Computed values

Crystal  Space group  Case  experiment  Functional  Volume per atom [Å³/atom]
tetragonal Ag1 Al1 Zr1  I4mm, No. 107  -  -  r2SCAN  18.2
hexagonal Cu3 In1 Pd2  P-62m, No. 189  -  -  r2SCAN  14.3
cubic Mo1 Ru1 Ti2  Fm-3m, No. 225  -  -  r2SCAN  15.0
orthorhombic As1 B4 P1 Sb2  Pmm2, No. 25  -  -  LDA  14.7
tetragonal Ge1 S2 Si1 Y4  I-4m2, No. 119  -  -  SCAN+rVV10  23.0
delta-tungsten mononitride  P-6m2, No. 187  +1% (10-10) biaxial strain  unstrained WN (P-6m2): volume 10.23 Å³/atom (diffraction)  r2SCAN  10.3
monoclinic Cs1 I4 K2 Rb1  P2/m, No. 10  -  -  PBEsol  47.4
monoclinic Ca1 Ga2 Mg2 N4  Cm, No. 8  -  -  PET-OMat-S (machine-learned potential)  12.9
trigonal P1 Se2 Y3  P-3m1, No. 164  -  -  r2SCAN  23.6
tetragonal As1 Ga4 P1 Sb2  I-4, No. 82  -  -  PET-OMat-S (machine-learned potential)  25.9
CrB-type ScSi  Cmcm  -3% uniaxial strain along [010]  -  GAM  16.4
hexagonal yttrium disilicide  -  uniaxial strain ε = +0.8% along [0001]  unstrained YSi2 (P6/mmm): volume 17.53 Å³/atom (diffraction)  PET-MAD-S 1.6 (machine-learned potential)  19.3
hexagonal Ga2 Ru3 Sr1  P6/mmm, No. 191  -  -  PBEsol  17.3
monoclinic Ac2 Lu2 S3 Te3  Cm, No. 8  -  -  r2SCAN  29.6
GePSe  P-1  -  -  HSE06+D3(BJ)  21.9
Nb2Mo3  C2/m  -  -  r2SCAN  16.5
monoclinic Al1 Cs1 Te2  C2/c, No. 15  -  -  r2SCAN  42.1
rhombohedral Au1 Ni4  R-3m, No. 166  P = 6 GPa  -  CHGNet 0.3.0 (machine-learned potential)  12.2
YZrP2  C2/m  -  -  PBEsol  19.7
Ta7Ir  Pm-3  -  -  LAK  18.3
rhombohedral Al1 Mn1 Ru2  R-3m, No. 166  -  -  HSE06  13.3
rhombohedral Ge1 Pd3 Sr2  R-3m, No. 166  -  -  HSEsol  19.8
LaPdCu2  R3m  -  -  WC  18.7
CaIn3  Fm-3m  -  -  r2SCAN  26.8